1. hexagonal SrPaN<sub>2</sub> (space group P6<sub>3</sub>/mmc): isotropic Eliashberg theory in PBEsol superconducting transition temperature from isotropic Eliashberg theory 0.0 K
2. YBe3Al (space group I-4m2): DFT-r2SCAN cell volume per atom 14.4 Å³/atom
3. tetragonal MnVN<sub>2</sub> (space group P4/mmm): DFT-r2SCAN largest local moment 3.26 μ_B, net magnetization 0.00 T, absolute DOS spin polarization at E<sub>F</sub> 0.0 %, energy by which FM order is favored over the best competing order -108 meV per magnetic atom
4. YRhH (space group P4/mmm): DFT-r2SCAN ρ<sub>calc</sub> 7.39 g/cm³, signed distance to the hull of all other phases (positive above) 42 meV per atom, cohesive energy 4.71 eV/atom, N(E<sub>F</sub>) 0.39 per eV per atom
5. LiSbP2Se6 (space group Pc): r²SCANh calculated energy gap 1.99 eV
6. trigonal LiSrGaH<sub>6</sub> (space group P-31c): r²SCAN+rVV10 net magnetic moment μ 0.00 μB per atom
7. rhombohedral Rb<sub>2</sub>Sr(CO<sub>3</sub>)<sub>2</sub> (space group R-3m): DFT-r2SCAN low-frequency dielectric constant 6.4
8. AlAsO4 (space group P3121), gap: G0W0: the Bethe-Salpeter equation (on r²SCAN's bands, from G0W0's gap) calculated lowest dipole-allowed excitonic transition energy (using the G_0W_0 gap) 7.20 eV
9. Ac1 Bi1 O8 Sb2 (space group C2): r²SCAN, of the electrons alone, at long wavelengths index of refraction (n) 2.093, linear birefringence 0.075
10. tetragonal KBiTi<sub>2</sub>O<sub>6</sub> (space group I4mm): DFT-HSE06 calculated E<sub>g</sub> (direct) 4.18 eV; vs measured: K0.5Bi0.5TiO3 (alloy, P4mm): optical gap 3.01 eV (ceramic, direct, UV-visible)
11. tetragonal Li<sub>2</sub>ZnTiO<sub>4</sub> (space group I-4): DFT-r2SCAN E<sub>f</sub> -2.51 eV/atom
12. tetragonal LiBiOI<sub>2</sub> (space group P4/nmm): DFT-r2SCAN conduction-band density of states effective mass 0.58 m0, electron effective mass in the lightest direction 0.21 m0, effective electron mass m<sub>n</sub>* in the direction of largest mass 44.21 m0, vertical energy gap from the conduction band edge to the next band up 0.97 eV, DOS effective mass m<sub>d</sub>* for holes 5.43 m0, smallest principal effective mass of holes 0.74 m0
13. monoclinic BaBe<sub>2</sub>(PO<sub>4</sub>)<sub>2</sub> (space group P2<sub>1</sub>/c): DFT-r2SCAN E<sub>f</sub> -2.93 eV/atom
14. monoclinic LuI<sub>2</sub>Br (space group C2/m): DFT-HSE06 calculated energy gap 3.86 eV
15. orthorhombic MgHgIn (space group Imm2): DFT-r2SCAN E<sub>f</sub> -0.08 eV/atom
16. rhombohedral Tl<sub>2</sub>NiMnO<sub>6</sub> (space group R-3): r²SCAN+U net magnetic moment μ 0.50 μB per atom
17. B2 TiRu (space group Pm-3m): DFT-r2SCAN ρ<sub>calc</sub> 8.58 g/cm³, cohesive energy 6.33 eV/atom, N(E<sub>F</sub>) 0.226 per eV per atom
18. hexagonal TaWSe<sub>2</sub>S<sub>2</sub> (space group P-6m2): DFT-r2SCAN cell volume per atom 21.1 Å³/atom
19. monoclinic B<sub>2</sub>SO<sub>6</sub> (space group C2): DFT-r2SCAN high-frequency dielectric constant ε<sub>∞</sub> 2.52
20. γ-SnF2 (space group P41212): DFT-HSE06 calculated energy gap 4.21 eV
21. orthorhombic ordered Hf<sub>0.5</sub>Zr<sub>0.5</sub>O<sub>2</sub> (space group P2<sub>1</sub>2<sub>1</sub>2): DFT-r2SCAN calculated energy gap 4.96 eV
22. hexagonal Cs<sub>3</sub>Li<sub>2</sub>GeAs<sub>3</sub> (space group P-62m): DFT-r2SCAN optical dielectric constant calculated with r2SCAN 6.10
23. trigonal In<sub>6</sub>Te<sub>2</sub>Se<sub>7</sub> (space group P31m): DFT-PBE net magnetic moment μ 0.00 μB per atom
24. cubic Cs<sub>2</sub>TlIrBr<sub>6</sub> (space group Fm-3m), element: Cs: DFT-r2SCAN minimum frequency of the Γ-point optical and cell-doubling zone-boundary phonons (r2SCAN) 16 cm-1
25. tetragonal Cs<sub>5</sub>LaTe<sub>8</sub> (space group I-4), temperature: 300: r²SCAN+rVV10 Γ<sub>4ph</sub>/Γ<sub>total</sub> of heat-carrying phonons at 300 K (r2SCAN, BTE) 14 %, phonon mean free path at 50% cumulative lattice thermal conductivity at 300 K (BTE, r2SCAN) 7.4 nm
26. Pb4OSe3 (space group Pmmn): r²SCAN+rVV10 net magnetic moment μ 0.00 μB per atom
27. monoclinic thallium tellurite (space group Cm): DFT-r2SCAN cell volume per atom 21.0 Å³/atom; vs measured: Tl2TeO3 (Pban): volume 20.17 Å³/atom (298 K, diffraction)
28. Ti2NiCu (space group Pmm2): DFT-r2SCAN ρ<sub>calc</sub> 6.62 g/cm³, N(E<sub>F</sub>) 0.82 per eV per atom
29. PbSb2O6 (space group P-31m): DD-r²SCANH with spin-orbit coupling smallest vertical gap relative to the band gap E<sub>g</sub>, both from DD-r2SCANH 0.41 eV
30. cubic MgGaF<sub>3</sub> (space group Pm-3m): DFT-HSE06 calculated E<sub>g</sub> (direct) 4.95 eV
31. trigonal CsSnVO<sub>4</sub> (space group P3m1): DFT-r2SCAN E<sub>f</sub> -2.22 eV/atom
32. trigonal Li<sub>2</sub>ZnSe<sub>2</sub> (space group P3m1): HSE06, on the structure from r²SCAN, of the electrons alone, at long wavelengths n (HSE06) 2.304, birefringence Δn calculated with HSE06 0.042